DFT results

compound, space group, case, functional, atomic volume [A^3/atom], experiment
ordered Sr0.5Ca0.5BiO3, No. 146, "(10-10) biaxial strain, ε = -0.75%", PET-MAD-S 1.6 (machine-learned potential), 15, -
ordered Mg0.5Hg0.5S, No. 160, -, GGA-PBEsol, 24, -
chalcopyrite CuTlTe2, -, "(001) biaxial strain, ε = -1.5%", LDA, 30, -
rock-salt TaC, Fm-3m, -1.5% biaxial strain in the (110) plane, r²SCAN, 11, unstrained TaC (Fm-3m): volume = 11.04 Å³/atom (diffraction)